MgZn₂S₃ (magnesium zinc sulfide) (space group Cc, no. 9)
functional: DFT-LDA
mean atomic volume: 20 Å^3/atom

Sn (space group Pm-3m)
functional: SevenNet-0 (machine-learned potential)
mean atomic volume: 30 Å^3/atom
measured: Sn (I41/amd): volume = 27.05 Å³/atom (diffraction)

PdCo2Ni (space group P21/m)
functional: EAM (force field)
mean atomic volume: 12 Å^3/atom

intermetallic MoRu₃ (space group P6₃/mmc, no. 194), (0001) in-plane biaxial strain of +3%
functional: SevenNet-l3i5 (machine-learned potential)
mean atomic volume: 15 Å^3/atom

LiAlO₂ (lithium aluminum oxide) (space group R3m, no. 160), external pressure of 4.5 GPa
functional: DFT (PBE)
mean atomic volume: 9 Å^3/atom
measured: LiAlO2 (P41212) at ambient pressure: volume = 10.52 Å³/atom (diffraction)

ZnSnTe₂ (zinc tin telluride) (space group P6̄m2, no. 187)
functional: rev-vdW-DF2
mean atomic volume: 37 Å^3/atom

GeSi₅ (space group P3m1, no. 156)
functional: PET-OMat-S (machine-learned potential)
mean atomic volume: 21 Å^3/atom

ordered W₀.₅Mo₀.₅SeTe (space group P3m1, no. 156)
functional: r2SCAN+D3(BJ)
mean atomic volume: 23 Å^3/atom

Si2GeO6 (space group C222), at 5 GPa
functional: rigid-ion Morse (force field)
mean atomic volume: 14 Å^3/atom

intermetallic AuAgGa₂ (space group Fm3̄m, no. 225), external pressure of 12 GPa
functional: DFT (PBE)
mean atomic volume: 16 Å^3/atom

CGe₂O₂ (space group I4̄m2, no. 119), (001) in-plane biaxial strain of +1%
functional: SevenNet-l3i5+D3(BJ) (machine-learned potential)
remark: doubtful: it relaxed to a cell whose proportions differ from the given one's by over 8%
mean atomic volume: 13 Å^3/atom

WC-type NNb (space group P6̄m2, no. 187), (0001) in-plane biaxial strain of -0.5%
functional: r2SCAN meta-GGA
mean atomic volume: 11 Å^3/atom
measured: unstrained NNb (P-6m2): volume = 10.44 Å³/atom (diffraction)

wurtzite GaSb (space group P6₃mc, no. 186)
functional: SevenNet-l3i5 (machine-learned potential)
mean atomic volume: 30 Å^3/atom

CN₄Ta₅ (space group R3̄m, no. 166), external pressure of 3 GPa
functional: DFT (PBEsol)
mean atomic volume: 11 Å^3/atom

Sc₃AlO₆ (scandium aluminum oxide) (space group Cm, no. 8), +1.6% axial strain in the [010] direction
functional: rigid-ion Morse (force field)
mean atomic volume: 12 Å^3/atom

Cd₄HfSnO₈ (cadmium hafnium tin oxide) (space group P2/m, no. 10), (010) in-plane biaxial strain of -1%
functional: DFT (PBE)
mean atomic volume: 13 Å^3/atom